First-principles data

Calculations on the monoclinic wolframite ScNbO4 (001) surface (10.1 Å film) with HSE06 yield a theoretical lowest direct band-gap energy E_dir of 4.600 eV. In experiments on bulk ScNbO4 (monoclinic wolframite-type, P2/c), the band gap is 4.8 eV (powder, UV-vis diffuse reflectance).

Calculations on the (110) surface of rutile TiO2 (P42/mnm) (9.7 Å film) with Buckingham (force field) yield a surface energy σ of 1.80 J/m2. In the lab, TiO2 (rutile, P42/mnm) shows a mean surface energy of 2.2 J/m² (surface enthalpy).